Calculated properties

| Compound | Space group | Case | Method | Result | observed |
|---|---|---|---|---|---|
| orthorhombic Ag<sub>2</sub>GeTe<sub>2</sub>S | Cmc2<sub>1</sub>, No. 36 | at 2 GPa | r2SCAN | unit-cell parameter a 12.99 angstrom; unit-cell edge length b 7.320 angstrom; c-axis length 6.777 angstrom; theoretical density 5.932 g cm⁻³; ⟨d<sub>NN</sub>⟩ 2.443 angstrom; shortest center-to-vertex distance in the Ge coordination polyhedron 2.299 angstrom | - |
| orthorhombic Hf<sub>2</sub>N<sub>2</sub>S | Immm, No. 71 | - | HSE06 | unit-cell parameter a 3.490 angstrom; unit-cell edge length b 4.109 angstrom; c-axis length 11.42 angstrom; theoretical density 8.458 g cm⁻³; ⟨d<sub>NN</sub>⟩ 2.217 angstrom | - |
| cubic zirconium monophosphide | Fm-3m, No. 225 | - | r2SCAN | unit-cell parameter a 5.290 angstrom; theoretical density 5.483 g cm⁻³; ⟨d<sub>NN</sub>⟩ 2.645 angstrom; mean bond length at the P site for 6-fold coordination 2.645 angstrom | a = 5.27 Å (NaCl type), density = 5.43 g/cm³ (α, X-ray) |
| CaZn2N2 | P-3m1 | - | r2SCAN | unit-cell parameter a 3.448 angstrom; c-axis length 5.990 angstrom; theoretical density 5.355 g cm⁻³; ⟨d<sub>NN</sub>⟩ 2.170 angstrom | a = 3.464, c = 6.01 Å (powder X-ray diffraction) |